Formula; Symmetry; Case; Method; Remark; Theoretical E_gap [eV]; measured
monoclinic CaCd2Ga2N4; Cm, no. 8; cell parameters taken from CaMg2Ga2N4; HSE; -; 1.70; -
orthorhombic SrAg2GaIn; Imm2, no. 44; -; HSE; -; 0.00; -
Sr2CrNbO6; C2/m; at 2 GPa; r2SCAN+rVV10; not the ground state; 1.60; Sr2CrNbO6 (Fm-3m) at ambient pressure: band gap = 2.36 eV (diffuse reflectance)
rhombohedral Ga3Al2P2Bi3; R3m, no. 160; cell parameters taken from Ga3Al2P2Sb3; HSE; -; 0.00; -
orthorhombic MgZn2O3; Pmn21, no. 31; -; GGA-PBEsol; -; 1.18; MgZn2O3 (alloy, P63mc): band gap = 3.99 eV (film, optical transmission)
tetragonal FePt2Ni; P4/mmm, no. 123; ε_[001] = -0.75%, uniaxial; HSE; -; 0.00; -
spinel CdIn2O4; Fd-3m, no. 227; -; LDA (VWN); -; 0.94; -
monoclinic Li2CrOF5; Cm, no. 8; -; revPBE0; -; 5.15; -